Computed values

Pt3Fe (space group Cmmm), +4.5% biaxial strain in the (001) plane; MEAM (force field); average volume per atom 14.9 Å³/atom; vs observed: unstrained Pt3Fe (Pm-3m): volume = 14.42 Å³/atom (diffraction)